Computed values

| formula | symmetry | case | measured | functional | remark | result |
|---|---|---|---|---|---|---|
| S | P3$_{2}$21 | pressure: 1.5 GPa | - | revPBE+D3 | - | directional harmonic mean hole mass ⟨1/m$_{h}$*⟩⁻¹ 0.626 m_e |
| GeTiO$_{3}$ | R-3 | -3% equibiaxial strain in (0001) | - | rev-vdW-DF2 | - | directional harmonic mean hole mass ⟨1/m$_{h}$*⟩⁻¹ 0.575 m_e; strain energy 20.98 meV per atom; mean in-plane stress σ$_{∥}$ (positive = tensile) -7.927 GPa |
| ordered AlP$_{0.25}$As$_{0.75}$ | Pmm2 | -1.6% equibiaxial strain in (001) | - | PBE | - | directional harmonic mean hole mass ⟨1/m$_{h}$*⟩⁻¹ 0.400 m_e |
| zircon-type LuAsO$_{4}$ | - | - | - | PBEsol | - | directional harmonic mean hole mass ⟨1/m$_{h}$*⟩⁻¹ 2.622 m_e |
| cesium lead bromide CsPbBr$_{3}$ | Amm2 | - | CsPbBr3 (Pnma): hole mass = 0.24 m_e (single crystal, angle-resolved photoelectron spectroscopy) | LDA | - | directional harmonic mean hole mass ⟨1/m$_{h}$*⟩⁻¹ 0.200 m_e |
| AlB$_{5}$N$_{6}$ | Amm2 | pressure: 2 GPa | - | rev-vdW-DF2 | doubtful | directional harmonic mean hole mass ⟨1/m$_{h}$*⟩⁻¹ 1.148 m_e |
| indium gallium aluminum phosphide InGa$_{3}$Al$_{3}$P$_{7}$ | Cm | - | - | rSCAN | - | directional harmonic mean hole mass ⟨1/m$_{h}$*⟩⁻¹ 0.316 m_e |
| In$_{8}$GeSiO$_{16}$ | P-1 | pressure: 6 GPa | - | PBEsol | doubtful | directional harmonic mean hole mass ⟨1/m$_{h}$*⟩⁻¹ 4.897 m_e |
| ZrTiO4 | P-4m2 | at 20 GPa | - | PBEsol | - | directional harmonic mean hole mass ⟨1/m$_{h}$*⟩⁻¹ 1.181 m_e |
| Mo2SSe3 | P-3m1 | +1.5% biaxial strain in the (0001) plane | - | PBE+D3(BJ) | - | directional harmonic mean hole mass ⟨1/m$_{h}$*⟩⁻¹ 0.807 m_e; strain energy 5.796 meV per atom; mean in-plane stress σ$_{∥}$ (positive = tensile) 3.327 GPa |
| Sn3SiC4 | P-43m | +0.5% biaxial strain in the (001) plane | - | RPBE | - | directional harmonic mean hole mass ⟨1/m$_{h}$*⟩⁻¹ 0.500 m_e; strain energy 0.601 meV per atom; mean in-plane stress σ$_{∥}$ (positive = tensile) 1.264 GPa |
| ordered Sb$_{2}$S$_{1.5}$Se$_{1.5}$ | P2$_{1}$/m | +1% equibiaxial strain in (001) | - | PBE+D3(BJ) | - | directional harmonic mean hole mass ⟨1/m$_{h}$*⟩⁻¹ 0.530 m_e; strain energy 1.255 meV per atom; mean in-plane stress σ$_{∥}$ (positive = tensile) 0.820 GPa |